Calculated properties

GGA-PBEsol gives AlB2N2P [I-4m2] (-1.2% uniaxial strain parallel to [100]) a volume of 9.2 Å³ per atom.

Measurements on VRu (Pm-3m) find a volume of 13.50 Å³/atom (diffraction). GGA-PBE predicts that CsCl-type VRu has a volume of 13.6 Å³ per atom.

PBEsol+U gives MgZnO2 [P-6m2] (-1% biaxial strain in the (0001) plane) a volume of 10.5 Å³ per atom.

PET-OMAD-S (machine-learned potential) predicts that VNbC [P3m1] has a volume of 12.2 Å³ per atom.

As measured, Cu2As (P4/nmm) has a volume of 14.21 Å³/atom (diffraction). PET-OMAD-S (machine-learned potential) gives Cu2As [P4/nmm] a volume of 13.7 Å³ per atom.

Measurements on CaGaGeH (P3m1) find a volume of 17.90 Å³/atom (diffraction). PET-OMAD-S (machine-learned potential) predicts that CaGaGeH [P3m1] has a volume of 16.9 Å³ per atom.

As measured, unstrained CsAu (Pm-3m) has a volume of 38.71 Å³/atom (diffraction). PBE+D3(BJ) predicts that CsAu [Pm-3m] (-2.4% uniaxial strain parallel to [001]) has a volume of 38.0 Å³ per atom.

Measurements on unstrained CaC2 (P-1) find a volume of 16.32 Å³/atom (diffraction). optB88-vdW gives CaC2 [I4/mmm] (+2.4% biaxial strain parallel to (100)) a volume of 16.3 Å³ per atom.

PET-OMat-S (machine-learned potential) gives HfNiGe [F-43m] a volume of 16.7 Å³ per atom.

Experimentally, Ag3Sn (Pmmn) has a volume of 18.49 Å³/atom (diffraction). r²SCAN predicts that Ag3Sn [Pm-3m] has a volume of 18.9 Å³ per atom.

In experiments on unstrained SiO2 (P3121), the volume is 12.56 Å³/atom (diffraction). PET-OMAD-S (machine-learned potential) predicts that β-cristobalite SiO2 [I-42d] (-1.5% biaxial strain parallel to (001)) has a volume of 14.9 Å³ per atom.

GGA-PBEsol predicts that Ti2NbCN2 [I4mm] has a volume of 9.9 Å³ per atom.

Measurements on unstrained BaMg2Sb2 (P-3m1) find a volume of 31.92 Å³/atom (diffraction). PET-OMAD-S+D3(BJ) (machine-learned potential) predicts that BaMg2Sb2 [P-3m1] (-0.8% biaxial strain parallel to (0001)) has a volume of 29.8 Å³ per atom.

Experiment gives Sr2TiO4 (I4/mmm) a volume of 13.58 Å³/atom (diffraction). r²SCAN predicts that Ruddlesden-Popper Sr2TiO4 has a volume of 13.7 Å³ per atom.

Experimentally, unstrained Ca3BN3 (P4/mmm) has a volume of 14.78 Å³/atom (diffraction). SevenNet-l3i5 (machine-learned potential) gives Ca3BN3 [P4/mmm] (-3.6% biaxial strain parallel to (001)) a volume of 14.2 Å³ per atom.

When InBr (Cmcm) is measured, the volume is 32.67 Å³/atom (diffraction). GGA-PBEsol predicts that InBr [Cmcm] has a volume of 30.2 Å³ per atom.

GGA-PBEsol gives RuRh2Al3 [P-3m1] a volume of 13.1 Å³ per atom.

In experiments on unstrained GaAs (F-43m), the volume is 22.59 Å³/atom (diffraction). rSCAN gives zinc-blende GaAs [F-43m] (-1.2% uniaxial strain along [110]) a volume of 22.8 Å³ per atom.

PBE+D3 predicts that zinc-blende GaSb [F-43m] has a volume of 29.4 Å³ per atom.

As measured, unstrained Y (P63/mmc) has a volume of 33.79 Å³/atom (diffraction). MEAM (force field) gives hcp Y [P63/mmc] (-0.75% biaxial strain in the (11-20) plane) a volume of 32.9 Å³ per atom.

PET-OMAD-S (machine-learned potential) gives defect chalcopyrite ZnGa2Se4 a volume of 23.5 Å³ per atom.

In experiments on PdTe2 (P-3m1) at ambient pressure, the volume is 23.90 Å³/atom (113 K, diffraction). GGA-PBE predicts that PdTe2 [P-3m1] (at 1 GPa) has a volume of 24.9 Å³ per atom.

LAK gives SnSi5 [I-4m2] (-1.5% biaxial strain parallel to (001)) a volume of 22.3 Å³ per atom.

Measurements on Ti2CS (P63/mmc) at ambient pressure find a volume of 12.49 Å³/atom (diffraction). r²SCAN gives H-phase Ti2CS (external pressure of 2.5 GPa) a volume of 12.3 Å³ per atom.